{"compound": "orthorhombic NiIr₂Se₅", "space_group": "Cmcm, #63", "method": "DFT-HSE06", "computed band gap [eV]": 0.00}
{"compound": "monoclinic SrMnO₃ (strontium manganese trioxide)", "space_group": "C2/c, #15", "method": "DFT-HSE06", "computed band gap [eV]": 3.97, "experiment": "SrMnO3 (4H hexagonal perovskite, P63/mmc): band gap 2.5 eV (film, UV-Vis transmission)"}
{"compound": "monoclinic Ce₅N₄F", "space_group": "C2/m, #12", "method": "DFT-HSE06", "computed band gap [eV]": 0.00}
{"compound": "tetragonal AgZnPS₄", "space_group": "I4̄, #82", "method": "DFT-r2SCAN", "computed band gap [eV]": 2.79, "experiment": "AgZnPS4 (Pna21): band gap 2.76 eV (powder, optical gap)"}
{"compound": "monoclinic VSe₂ (vanadium(IV) selenide)", "space_group": "P2₁/m, #11", "method": "DFT-HSE06", "computed band gap [eV]": 0.00}
{"compound": "monoclinic Na₂(NH₃)H₂", "space_group": "Cm, #8", "method": "r2SCAN+rVV10", "computed band gap [eV]": 3.54}
{"compound": "rhombohedral CsCo₂PdCl₈", "space_group": "R3̄, #148", "method": "DFT-HSE06", "computed band gap [eV]": 1.29}
{"compound": "monoclinic MnNiSi₂", "space_group": "Cm, #8", "method": "DFT-r2SCAN", "computed band gap [eV]": 0.00}
{"compound": "tetragonal KMnTe₂", "space_group": "I4̄m2, #119", "method": "r2SCAN+rVV10", "computed band gap [eV]": 0.00}
{"compound": "smithite (AgAsS₂)", "space_group": "C2/c, #15", "method": "DFT-HSE06", "computed band gap [eV]": 2.42, "experiment": "band gap 1.95 eV (powder, diffuse reflectance absorption edge)"}
{"compound": "orthorhombic Ca₂PbSe₃", "space_group": "Immm, #71", "method": "DFT-HSE06", "computed band gap [eV]": 2.50}
{"compound": "monoclinic RaCr(PO₄)₂", "space_group": "C2/m, #12", "method": "DFT-HSE06", "computed band gap [eV]": 1.80}